DFT results

Calculations on IrRu7 (space group Fm-3m) (on the lattice of IrPt7) with optB86b-vdW yield a density of states within about 0.2 eV of the Fermi level of 1.208 states/eV per atom.

Calculations on GeSbO$_{2}$I (space group I4mm, tetragonal) with SevenNet-0 (machine-learned potential) yield a lowest optical phonon at the zone centre (negative if imaginary) of -45.09 cm⁻¹.

With vdW-DF3-opt1, we obtain for SrNiAuZn2 (space group Cmcm) a volume of 19 Å³ per atom.

Calculations on famatinite Cu$_{3}$SbS$_{4}$ (space group I$\bar{4}$2m, tetragonal) (ε_[100] = -1%, uniaxial) with GGA-PBEsol yield a density of states within about 0.2 eV of the Fermi level of 0.264 states/eV per atom, an energy relative to the unstrained cell of 0.281 meV/atom and a uniaxial stress, positive in tension of -0.488 GPa.

Calculations on InGa$_{3}$P$_{4}$ (space group Pmm2, orthorhombic) with B1WC yield a calculated band gap of 2.2 eV.

In experiments on YHg2 (P6/mmm), the volume is 23.23 Å³/atom (diffraction). Calculations on YHg$_{2}$ (space group P6/mmm, hexagonal) with r2SCAN meta-GGA yield a volume of 24 Å³ per atom.

With HSE12s, we obtain for Si$_{5}$C (space group Imm2, orthorhombic) (3 GPa) a volume of 16 Å³ per atom.

Calculations on CaMnSi$_{2}$O$_{6}$ (space group R$\bar{3}$, rhombohedral) with DD-RSH-CAM yield a calculated band gap of 5.9 eV.

Calculations on TiZn (space group P4/nmm, tetragonal) (same cell size and shape as TiAg) with WC (remark: doubtful) yield a mean Fermi velocity of 2.712 10⁵ m/s.

With GGA-PBEsol, we obtain for IrB (space group Cmcm, orthorhombic) a density of states within about 0.2 eV of the Fermi level of 0.196 states/eV per atom, a mean Fermi velocity of 5.920 10⁵ m/s, a Drude plasma energy (mean over directions) of 4.389 eV and a resistivity times mean free path, ρλ (mean over directions) of 16.55 10⁻¹⁶ Ω m².

Calculations on Hf2PdCu (space group P4/mmm) with LDA+SOC yield a density of states within about 0.2 eV of the Fermi level of 0.913 states/eV per atom and a mean Fermi velocity of 3.238 10⁵ m/s.

Calculations on Cu$_{2}$In$_{4}$SbPTe$_{4}$ (space group C222, orthorhombic) with r2SCAN+SOC yield a volume of 30 Å³ per atom.